crystal, symmetry, system, theory, average volume per atom [Å3/atom], experiment
CaZnO2, P3m1, -, rigid-ion Morse (force field), 15.0, -
monoclinic WO3, P21/c, -, DFT (PBEsol), 13.7, volume 13.22 Å³/atom (diffraction)
Re4S5SeTe2, "P3m1, trigonal", at a pressure of 2 GPa, PBE+D3(BJ), 18.0, -
BaPbSn2S4, C2/m, -, MACE-MPA-0 (machine-learned potential), 28.1, -
Nb4ZrN5, "Immm, orthorhombic", -, DFT (PBE), 11.0, -
Ge3SiO8, "P2, monoclinic", (001)-plane biaxial strain: -1%, r2SCAN meta-GGA, 8.7, -
W6ZnSiSe6, "P-6, hexagonal", uniaxial strain ∥ [0001]: +2.25%, PET-MAD-S 1.6 (machine-learned potential), 19.2, -
SrAl2TiO6, "P4/mmm, tetragonal", -, DFT (PBEsol), 9.8, -
SrPbZrRuO6, I-4, -, MACE-MPA-0 (machine-learned potential), 13.6, -
AsPS4, "I-4, tetragonal", -, DFT (PBE), 26.4, -
GeBi2S2Te2, "R3m, rhombohedral", -, rev-vdW-DF2, 27.5, -
Ca2AgO6I, "Fm-3m, cubic", -, MACE-MPA-0 (machine-learned potential), 14.0, -
cubic double perovskite Ba2CaMoO6, -, (001)-plane biaxial strain: +1.5%, DFT (PBE), 15.5, unstrained Ba2CaMoO6 (Fm-3m): volume 14.71 Å³/atom (diffraction)
rock-salt silver bromide, -, -, PET-OMat-S+D3(BJ) (machine-learned potential), 23.5, volume 24.04 Å³/atom (diffraction)
AgInSTe, "C2, monoclinic", "ordered, space group I212121", MACE-MPA-0+D3(BJ) (machine-learned potential), 28.5, -
SnCdSSe, "P4/mmm, tetragonal", -, rVV10, 24.8, -
Na4AgF3Br2, Immm, -, DFT (PBEsol), 18.2, -
Fe3CoB4, "Pm, monoclinic", -, PET-OMat-S (machine-learned potential), 7.9, -
Ti2TaVSi4, "Pmm2, orthorhombic", -, PET-OMat-S (machine-learned potential), 14.8, -
strontium subnitride (Sr2N), "R-3m, rhombohedral", -, optB88-vdW, 29.0, -
Mg2CdZnTe4, "Pm, monoclinic", -, MACE-MPA-0 (machine-learned potential), 34.0, -
AlB2N3, P-3m1, -, PBE+D3(BJ), 10.8, -
ScNbC2, "R-3m, rhombohedral", (0001)-plane biaxial strain: +0.5%, DFT (PBE), 11.9, -
Li2Fe2PAs, P4mm, -1.5% uniaxial strain along [001], DFT (PBEsol), 13.5, -